formula & symmetry & case & method & remark & result & measured \\
\hline
Fr₃K₂AgSb₂ & R-3m, No. 166 & - & PBEsol & - & mean electron mass 0.13 electron masses & - \\
Ni5Al3 & Cmmm & Ag substituting for Ni (next to 6 Al and 7 Ni), 1 in 20 & OFR2 & - & density of states within about 0.4 eV of the Fermi level 0.474 states/eV per atom & - \\
1T-SiTe₂ & - & manganese substituting for silicon (Mn_{Si}), 1 of 9 replaced & PBEsol+SOC & doubtful & density of states within about 0.4 eV of the Fermi level 0.423 states/eV per atom; net spin moment of the cell 2.482 μB & - \\
Sr₂AgGa (010) & Amm2, No. 38 & d_slab = 4.5 Å & r2SCAN & - & mean distance to the nearest neighbour 2.881 Å; distance between the film's outermost nuclei 3.092 Å; shortest distance between two atoms 2.589 Å & - \\
TiMo3STe7 & Pm & neutral Te vacancy (site 7 of 7), 24-atom cell, from the pure elements & BEEF-vdW & doubtful: it includes the strain energy of another functional's geometry & defect formation energy 2.49 eV & - \\
L12 CrNi₃ & - & - & r2SCAN & - & lattice constant a 3.531 Å; density 8.605 g/cm³; mean distance to the nearest neighbour 2.497 Å; mean distance from Ni to its 12 nearest neighbours 2.497 Å & - \\
BaFeS₂O₈ & P-3, No. 147 & neutral oxygen monovacancy (V_{O}) (3-fold site), periodic cell with 36 atoms & r2SCAN & - & mean outward shift of the defect site's first shell of neighbours -0.256 Å; largest shift of a host atom 0.454 Å & - \\
wolframite-type ScTaO₄ & - & silver substituting for scandium (Ag_{Sc}), 1 of 4 replaced & r²SCAN+D3(BJ) & - & net spin moment of the cell 2 μB; largest spin moment on one atom 0.816 μB & - \\
Hf₂TaS₃Se₃ & R3, No. 146 & 2D form, 1L nanosheet & LDA & doubtful & work function 5.25 eV & - \\
Ti₅Ir₆Zn & Immm, No. 71 & - & PET-OMat-S (machine-learned potential) & - & volume 14.9 Å³ per atom & - \\
Hf₂Te₃Se₃ & Pm, No. 6 & - & rev-vdW-DF2 & - & volume 26.9 Å³ per atom & - \\
NiCu & I4₁/amd, No. 141 & - & r2SCAN & - & density of states within about 0.2 eV of the Fermi level 1.323 states/eV per atom; mean Fermi velocity 1.675 10⁵ m/s & - \\
BaSrAu₄ & P6/mmm, No. 191 & neutral gold monovacancy (V_{Au}), 24-atom cell, chemical potentials of the pure elements & PBEsol & - & defect formation energy 0.97 eV & - \\
VPd (110) & P4/mmm, No. 123 & d_slab = 3.8 Å & HSE06 & - & work function 4.39 eV & - \\
Ni₆Zn₈Ga & R-3, No. 148 & - & HSE06 & doubtful: it includes the strain energy of another functional's geometry & energy of formation -0.15 eV per atom & - \\
Fe₂Co₃Ge & P-3m1, No. 164 & - & r2SCAN & - & density of states within about 0.4 eV of the Fermi level 0.285 states/eV per atom; spin polarisation near the Fermi level -8.46 %; largest spin moment on one atom 3.178 μB & - \\
Hf₅S₈Se₂ & P3m1, No. 156 & - & rVV10 & - & theoretical widest gap near the Fermi level 0.596 eV; theoretical gap between filled and empty levels 0.596 eV & HfS1.6Se0.4 (alloy, P-3m1): band gap = 1.73 eV (300 K, optical absorption edge) \\
Mo₃S₂SeTe₃ & Cm, No. 8 & 2D form, 1L nanosheet & mTASK & doubtful & ionization potential 5.40 eV & - \\
Cs₂SrCdCl₆ & Fm-3m, No. 225 & neutral chlorine monovacancy (V_{Cl}), periodic cell with 30 atoms & PBEsol & - & net spin moment of the cell 1 μB; largest spin moment on one atom 0.252 μB & - \\
IrCu2Al3 & P4/mmm & neutral Al-on-Cu antisite, 24-atom cell & r2SCAN & - & mean outward shift of the defect site's first shell of neighbours 0.024 Å; largest shift of a host atom 0.202 Å & - \\
LaRhSb₂ & - & (100) surface slab, ≈13-Å-thick layer, indices in the ordered crystal's lattice basis & N12 & - & density of states within about 0.2 eV of the Fermi level 0.701 states/eV per atom & - \\
InGa₅Al₂N₈ & P-4m2, No. 115 & phosphorus substituting for nitrogen (P_{N}) (next to 1 Al and 3 Ga), 1 of 16 replaced & r²SCAN+rVV10 & - & substitution energy 2.23 eV & - \\
In₂Se₅ (100) & I4/m, No. 87 & d_slab = 7.3 Å & HSE06 & doubtful: it includes the strain energy of another functional's geometry & surface energy 0.09 J/m² & - \\
rock-salt CaO & Fm-3m & H substituting for O, 1 in 27 & PBEsol & - & substitution energy 6.03 eV & - \\